DFT results

compound	symmetry	system	observed	method	result
Ga$_{6}$Ge$_{5}$	R$\bar{3}$c, #167	-	-	r2SCAN	lattice constant a 11.50 Å; cell parameter along the c axis 11.60 Å
Cd$_{2}$Zn$_{2}$Hg$_{2}$S$_{5}$Te	P1, #1	-	-	HSE06	formation enthalpy -0.59 eV atom⁻¹
LaYO$_{3}$(10$\bar{1}$1)	P6/mmm, #191	t$_{film}$ = 12.1 Å	-	r2SCAN	electron affinity χ 1.47 eV
KLaSiS4	P21	Pb substituting for K, 1 in 4	-	PBEsol	total spin moment per cell 1 Bohr magnetons; maximum local spin moment 0.206 Bohr magnetons
RuNi2Cu	Cm	-	-	GAM	electronic density of states near the Fermi level (within about 0.4 eV) 1.298 states/eV per atom; spin polarisation near the Fermi level -32.59 %; maximum local spin moment 0.717 Bohr magnetons
Ta2Rh5Ni	Pbam	neutral Rh vacancy (site 3 of 3), 32-atom cell	-	HSE06	electronic density of states near the Fermi level (within about 0.4 eV) 0.451 states/eV per atom
rutile TiO$_{2}$	P4$_{2}$/mnm, #136	-	volume = 10.41 Å³/atom (diffraction)	PET-MAD-S 1.6+D3(BJ) (machine-learned potential)	cell volume per atom 10.3 A^3/atom
TaNb$_{2}$N$_{3}$	Imm2, #44	vanadium-on-Nb substitution (site 2 of 2), on 1 of 8 sublattice sites	-	HSE06	substitutional energy 0.34 eV